* Fe3Co3Pt2 (P2_1/m, No. 11), 2 + 2 superlattice: PET-OMat-S (machine-learned potential) enthalpy of formation -0.1 eV atom⁻¹
* NbVC2 (Pmmn, No. 59), 2 + 2 superlattice: GGA-PBEsol cell volume per atom 10 Å3/atom
* Mn2N (Pnnm, No. 58): GGA-PBEsol density of states N(E) averaged over approximately EF ± 0.4 eV 0.868 states/eV per atom, near-EF spin polarization 8.79 %, largest on-site spin moment 1.636 μ_B [lab value: Mn2N (ξ-Fe2N type, Pbcn): ordered moment 1.4 μB (for Mn, 230 K, neutron diffraction)]
* AgNi (Cmmm, No. 65): r2SCAN meta-GGA (remark: doubtful: it includes the strain energy of another functional's geometry) enthalpy of formation 0.2 eV atom⁻¹
* C15 TaV2 (Fd-3m): DFT-LDA enthalpy of formation -0.1 eV atom⁻¹
* Ag8InSbBi2 (P-4m2, No. 115), 2 + 2 superlattice: r²SCAN+D3(BJ)-ATM density of states N(E) averaged over approximately EF ± 0.4 eV 0.303 states/eV per atom
* Cs2MoI3Br3 (P-3m1, No. 164), 2 + 2 superlattice: r2SCAN meta-GGA magnetic moment 0.2 μB/atom
* Zr2HfTiSi4 (P21), 2 + 2 superlattice: GGA-PBEsol cell volume per atom 17 Å3/atom
* Ta2NbMo3 (C2/m, No. 12): r2SCAN meta-GGA enthalpy of formation -0.1 eV atom⁻¹
* BaHgGe (P6_3/mmc, No. 194): r²SCAN-L (remark: doubtful: it includes the strain energy of another functional's geometry) enthalpy of formation -0.5 eV atom⁻¹
* MgCdTe2 (P4/mmm), 1 + 1 superlattice: r²SCAN-L density of states N(E) averaged over approximately EF ± 0.4 eV 0.313 states/eV per atom
* MnCdSe2 (P-6m2, No. 187), 2 + 2 superlattice: r2SCAN meta-GGA (remark: not the ground state) magnetic moment 1.2 μB/atom
* chalcopyrite ZnSiP2 (I-42d): r2SCAN meta-GGA CBM effective mass 0.35 m₀ [lab value: electron mass 0.11 m_e (300 K, Hall effect)]
* CsAuCl4 (C2/c): HSE06 hybrid DFT average distance between Cs and its 10 nearest neighbours 3.718 Å
* CaLaCu2Si2Ge2 (Amm2, No. 38), 1 + 1 superlattice: HSE06 hybrid DFT enthalpy of formation -0.5 eV atom⁻¹
* V2Ru4ZnSi (P4/nmm), 2 + 2 superlattice: r2SCAN meta-GGA density of states N(E) averaged over approximately EF ± 0.4 eV 0.260 states/eV per atom
* Ga2Te3 (I4_1md, No. 109): GGA-PBEsol hole effective mass (harmonic mean over directions) 0.285 m₀, median of the energy distribution of optical transitions 3.897 eV [lab value: Ga2Te3 (α, cubic, F-43m): hole mass 0.23 m_e]
* MnCoFe2Al8 (P4/mmm, No. 123), 1 + 1 superlattice: GGA-PBEsol cell volume per atom 13 Å3/atom
* NaSrSb (F-43m): PET-MAD-S 1.6 (machine-learned potential) enthalpy of formation -1.0 eV atom⁻¹
* YPt2Ga2 (P4/nmm): v2-sregTM calculated band-gap energy 0.0 eV
* FeCoPt2Ni2 (P-6m2, No. 187), 1 + 1 superlattice: WC (remark: doubtful) MAE per atom (> 0 for easy axis) -2.227 meV per atom, magnetocrystalline anisotropy energy per unit volume (positive values favor an easy axis) -28.93 MJ/m³
* cubic CdSe (F-43m, No. 216): Stillinger-Weber (force field) cell volume per atom 28 Å3/atom [lab value: CdSe (P63mc): volume 28.05 Å³/atom (diffraction)]
* ordered Ta0.5Nb0.5Pd3 (Pmm2, No. 25), 1 + 1 superlattice: SOGGA density of states N(E) averaged over approximately EF ± 0.4 eV 0.544 states/eV per atom
* ordered Na0.5Li0.5CaCl3 (R3, No. 146), 2 + 2 superlattice: HSE06 hybrid DFT cell volume per atom 25 Å3/atom
* alpha′-Ag3In: WC calculated band-gap energy 0.0 eV
* VWNi8 (Pmmm), 1 + 1 superlattice: r²SCAN+rVV10 (remark: doubtful: it includes the strain energy of another functional's geometry) enthalpy of formation 0.0 eV atom⁻¹
* Cu3FeS4 (P-43m, No. 215): r2SCAN meta-GGA bulk modulus K 44 GPa
* ordered Zr0.5Ti0.5TaCo (Cmmm, No. 65), 1 + 1 superlattice: EAM (force field) bulk modulus K 146 GPa
* CuAgAl2O4 (R-3m, No. 166), 1 + 1 superlattice: r2SCAN meta-GGA cell volume per atom 10 Å3/atom
* NaAlTe2 (P-3m1, No. 164): vdW-DF2 cell volume per atom 30 Å3/atom
* ordered Zn0.5Cd0.5Se0.25Te0.75 (R3m, No. 160), 4 + 4 superlattice: HSE06 hybrid DFT calculated band-gap energy 1.2 eV
* NbS2H, free-standing 2D crystal, two layers, turned 180°, S over S: rev-vdW-DF2 ionization energy 6.6 eV